Simulation summary

Formula, Space group, Case, Theory, Remark, Result, experiment
In1 N2 Sc1, P3m1, at 8 GPa, GGA-PBEsol, -, "lowest zone-center optical phonon frequency (negative if imaginary) 130.4 cm-1; κ_l,avg (300 K) 41.10 W/m·K; κ_L (⊥ c, 300 K) 45.33 W/m·K; lattice thermal conductivity parallel to c (300 K) 32.66 W/m·K; average κ_L at 300 K (isotopically pure) 41.23 W/m·K", -
C2 N4 V1 Zr5, P-6m2, -, r²SCAN, -, resistivity ρ at 300 K 42 μΩ-cm, -
Cd3 Hg2 S4 Se1, R3m, "+3% biaxial strain in the (0001) plane, other dimensions held", DFT-LDA, -, strain energy per atom 18.70 meV/atom; avg. in-plane stress (+ = tension) 3.727 GPa, -
Ge1 O4 Zr1, I4_1md, on the lattice of ZrPbO4, HSE, -, computed band gap 2.6 eV, -
Ta2VIr3Rh3Zn3, Imm2, -, HSE, -, volume 14 Å³ per atom, -
Ge1 Mg2 P4 Si1, I-4, -, r²SCAN, doubtful, electron effective mass m* 0.38 m_0, -
Br3 Cl1 Cs1 Cu2 Tl1, P1, +1.2% biaxial strain in the (001) plane, r²SCAN, -, unit cell dimension a 6.831 Å; b lattice parameter 7.134 Å; unit-cell edge length c 7.132 Å; crystal density 4.459 g/cm^3; average nearest-neighbor distance 2.478 Å; shortest bond length from Cl to its first coordination sphere 2.125 Å, -
Ba2TiMnSe6, P-3m1, +1.5% biaxial strain in the (0001) plane, SevenNet-l3i5 (machine-learned potential), not the ground state; without LO-TO splitting, maximum zone-center phonon frequency (no LO-TO splitting) 262 cm-1, -
Li3 S4 Ta1, P-43m, -, rSCAN, -, volume 28 Å³ per atom, -
Mg1 Ni2 P2 Y1, P-3m1, -, SevenNet-l3i5 (machine-learned potential), -, stiffness matrix element C44 35.61 GPa; Poisson's ratio (Hill) 0.323; longitudinal wave speed c_L in a polycrystal 5.564 km s⁻¹; polycrystalline shear wave velocity 2.846 km s⁻¹; θ_D from elastic constants 377.3 K, -
Hf2 Se3 Te3 Ti1, P3m1, at 1 GPa, rev-vdW-DF2, -, volume 26 Å³ per atom, -
Ba2 O6 S1 Sr1, Fm-3m, at 3 GPa, GGA-PBEsol, without LO-TO splitting, maximum zone-center phonon frequency (no LO-TO splitting) 764 cm-1, -
Ge1 Sn3 Ta4, P-43m, -, PET-OMat-S (machine-learned potential), -, heat of formation 1.4 eV per atom, -
Y2Cu2GeSn, P-6m2, -, r²SCAN, -, heat of formation -0.7 eV per atom, -
Ge3 La2 Pt1, Imm2, on the lattice of La2PtSi3, r²SCAN, -, lowest zone-center optical phonon frequency (negative if imaginary) 33.03 cm-1, -
Co1 Ga2 V1, P4/mmm, -, HISS, -, volume 12 Å³ per atom, -
As1 Mo1 P3 Ta3, Amm2, -, HSE, -, computed band gap 0.0 eV, -
Ba4SbCl5, Immm, -, r²SCAN, -, electron effective mass m* 0.48 m_0, -
MoVAl6, P4/mmm, -, r²SCAN, -, DOS near E_F (about ±0.2 eV) 0.450 states/eV per atom, -
Au2ZnGeTe2Se2, P1, -, DFT-LDA, -, computed band gap 0.6 eV, -
Ca1 O6 Pb2 Pt1, Cmmm, "+4.5% uniaxial strain along [100], other dimensions held", HSE, -, strain energy per atom 21.30 meV/atom; uniaxial tensile stress (negative in compression) 10.40 GPa, -
Hf1 S6 Sn2, P-31m, -, HSE06+D3(BJ), -, computed smallest valence-to-conduction band gap at the same k-point 1.764 eV, -
In1 Ir1 Li1 Nb1, F-43m, -, GGA-PBEsol, without LO-TO splitting, maximum zone-center phonon frequency (no LO-TO splitting) 407 cm-1, -
W5Ag, Cmmm, -, PET-OMat-S (machine-learned potential), -, Hill shear modulus 80.81 GPa; modulus of elasticity (Hill average) 218.9 GPa; Poisson's ratio (Hill) 0.354; longitudinal wave speed c_L in a polycrystal 4.548 km s⁻¹; polycrystalline shear wave velocity 2.159 km s⁻¹; θ_D from elastic constants 284.6 K, -
SrIr2B2, Fddd, -, GGA-PBEsol, -, volume 15 Å³ per atom, volume = 15.19 Å³/atom (diffraction)
Ba2 H5 Ir1, I4mm, -, N12-SX, without LO-TO splitting, maximum zone-center phonon frequency (no LO-TO splitting) 1994 cm-1, -
Au3 Pt2, R-3m, +2% biaxial strain in the (0001) plane, GGA-PBEsol, -, volume 16 Å³ per atom, -
Cs2 F3 O3 Rb1 W1, R3, -, PET-OMat-S (machine-learned potential), -, stiffness matrix element C44 17.87 GPa; Γ-point frequency of the computational cell's topmost phonon branch 856.2 cm-1; enthalpy of mixing ΔH_mix from the R3 end members Rb3WO3F3 and Cs3WO3F3 -16.51 meV/atom; Poisson's ratio (Hill) 0.290; longitudinal wave speed c_L in a polycrystal 3.148 km s⁻¹; polycrystalline shear wave velocity 1.713 km s⁻¹, -
Al1 N1 Si1 Ti1, P6_3mc, -, GGA-PBEsol, without LO-TO splitting, maximum zone-center phonon frequency (no LO-TO splitting) 540 cm-1, -
Al1 Bi1 O2 S1, P4mm, -, HSE, -, volume 15 Å³ per atom, -
B1 I1 N2 Sr2, R-3m, -, BEEF-vdW, -, stiffness matrix element C33 67.91 GPa; stiffness matrix element C44 9.86 GPa; Poisson's ratio (Hill) 0.326; longitudinal wave speed c_L in a polycrystal 3.979 km s⁻¹; polycrystalline shear wave velocity 2.022 km s⁻¹; θ_D from elastic constants 232.9 K, -
Se, Cmcm, -, DFT-LDA, -, lowest zone-center optical phonon frequency (negative if imaginary) 29.76 cm-1, -